Calculated properties

* Sr-Rh-Ga compound SrRh2Ga2 (I4/mmm, tetragonal): DFT-r2SCAN average volume per atom 19 Å³/atom
* strontium aluminum rhodium oxide (Sr8AlRh3O16) (I-42m, tetragonal): DFT-r2SCAN average volume per atom 13 Å³/atom
* Ba6GaBr5 (C2/m): r²SCAN+rVV10 average volume per atom 37 Å³/atom
* DyTlPo2 (R-3m, rhombohedral): r²SCAN+rVV10 average volume per atom 36 Å³/atom
* rubidium holmium thulium selenide (Rb2HoTmSe4) (P2/m, monoclinic): r²SCAN+rVV10 average volume per atom 29 Å³/atom
* cesium plutonium fluoride (CsPu2F8) (C2/m, monoclinic): r²SCAN+U average volume per atom 16 Å³/atom
* Pd2Au3In2 (C2/m): DFT-r2SCAN average volume per atom 18 Å³/atom
* LaCuPO (P4/nmm, tetragonal): DFT-r2SCAN average volume per atom 17 Å³/atom
* RbLuTe4 (P4/nbm): r²SCAN+rVV10 average volume per atom 34 Å³/atom
* Sc-Pd-Au compound ScPd9Au2 (P4/mmm, tetragonal): DFT-r2SCAN average volume per atom 16 Å³/atom
* radium nickel cobalt sulfide (Ra2NiCoS4) (P4mm, tetragonal): DFT-r2SCAN average volume per atom 24 Å³/atom
* C12H14N2O6S (C2/c): r²SCAN+rVV10 average volume per atom 9 Å³/atom
* Mg3In12Sn (P4/mmm): DFT-r2SCAN average volume per atom 25 Å³/atom
* barium tin phosphide (Ba4SnP4) (P42/nmc, tetragonal): r²SCAN+rVV10 average volume per atom 33 Å³/atom
* NH4TlCl3 (P1, triclinic): r²SCAN+rVV10 average volume per atom 18 Å³/atom
* La3CuN3 (P4/mmm): DFT-r2SCAN average volume per atom 18 Å³/atom
* ordered Ta0.75Nb0.25Cr2 (P3m1, trigonal): DFT-r2SCAN average volume per atom 14 Å³/atom
* Ba2BiSnS5 (Cmc21): r²SCAN+rVV10 average volume per atom 28 Å³/atom
* Y-Rh-Au-Zn compound Y3Rh2AuZn3 (P-62m, hexagonal): DFT-r2SCAN average volume per atom 19 Å³/atom
* zinc chromium tantalum oxide (Zn2CrTa2O8) (P-1, triclinic): r²SCAN+U average volume per atom 11 Å³/atom
* FeBO3 (Pnma, orthorhombic): r²SCAN+U average volume per atom 9 Å³/atom [observed: FeBO3 (R-3c): volume = 8.95 Å³/atom (diffraction)]
* Mg-Zn-Ga compound Mg2ZnGa9 (P4/mmm, tetragonal): DFT-r2SCAN average volume per atom 18 Å³/atom
* cesium thallium plutonium oxide (Cs4TlPu3O12) (I4/mmm, tetragonal): r²SCAN+U average volume per atom 18 Å³/atom
* Mn-Zn compound Mn2Zn (Cmcm, orthorhombic): DFT-r2SCAN average volume per atom 14 Å³/atom
* C12H10N2S2Sn (P-1, triclinic): r²SCAN+rVV10 average volume per atom 11 Å³/atom
* Mg-In-Ga compound MgIn12Ga7 (R-3, rhombohedral): DFT-r2SCAN average volume per atom 23 Å³/atom
* BaPdInGe2 (I4mm): DFT-r2SCAN average volume per atom 24 Å³/atom
* ZnAl3 (Cmmm): DFT-r2SCAN average volume per atom 16 Å³/atom
* Sc-Mg-Hf compound Sc6MgHf (P4/mmm, tetragonal): DFT-r2SCAN average volume per atom 24 Å³/atom
* platinum phosphide (PtP2) (Pnnm, orthorhombic): DFT-r2SCAN average volume per atom 16 Å³/atom [observed: PtP2 (Pa-3): volume = 15.40 Å³/atom (diffraction)]
* Ca2MnNbO6 (P21/m): r²SCAN+U average volume per atom 12 Å³/atom
* Y-Sc-Zr compound Y2Sc6Zr (P-62m, hexagonal): DFT-r2SCAN average volume per atom 26 Å³/atom